{"formula": "Cd2Al2Se5", "sg": "P-3m1", "xc": "SevenNet-l3i5+D3(BJ) (machine-learned potential)", "remark": "without LO-TO splitting", "top optical phonon [cm⁻¹]": 452}
{"formula": "AuCu4Zr", "sg": "#216", "case": "+1.6% biaxial strain in the (111) plane", "xc": "PBEsol", "remark": "without LO-TO splitting", "top optical phonon [cm⁻¹]": 326}
{"formula": "Co5Ni", "sg": "#123", "xc": "r²SCAN", "remark": "without LO-TO splitting", "top optical phonon [cm⁻¹]": 275}
{"formula": "V2MoS5Te", "sg": "P3m1", "xc": "rVV10", "remark": "without LO-TO splitting", "top optical phonon [cm⁻¹]": 428}
{"formula": "Ba2CuAgGe6", "sg": "Amm2", "xc": "PBEsol", "remark": "without LO-TO splitting", "top optical phonon [cm⁻¹]": 209}
{"formula": "AgI6LaRb2", "sg": "#164", "xc": "r²SCAN", "remark": "without LO-TO splitting", "top optical phonon [cm⁻¹]": 149}
{"formula": "Al3Bi2GaSb2", "sg": "#42", "case": "-3% uniaxial strain along [010]", "xc": "CAM-B3LYP+SOC", "remark": "without LO-TO splitting", "top optical phonon [cm⁻¹]": 339}
{"formula": "BiInO2S", "sg": "#99", "xc": "LDA", "remark": "without LO-TO splitting", "top optical phonon [cm⁻¹]": 542}
{"formula": "HgPb2SeTe2", "sg": "#1", "xc": "r²SCAN", "remark": "without LO-TO splitting", "top optical phonon [cm⁻¹]": 142}
{"formula": "BiClSe", "sg": "#160", "xc": "rev-vdW-DF2", "remark": "without LO-TO splitting", "top optical phonon [cm⁻¹]": 189}
{"formula": "B20 CoSi", "case": "+1.5% uniaxial strain along [111]", "xc": "GFN1-xTB (tight binding)", "remark": "without LO-TO splitting", "top optical phonon [cm⁻¹]": 410, "experimental value": "unstrained CoSi (P213): highest zone-centre phonon = 420 cm⁻¹ (single crystal, infrared reflectivity)"}
{"formula": "Be2HgO6Zn3", "sg": "#156", "xc": "PBEsol", "remark": "without LO-TO splitting", "top optical phonon [cm⁻¹]": 973}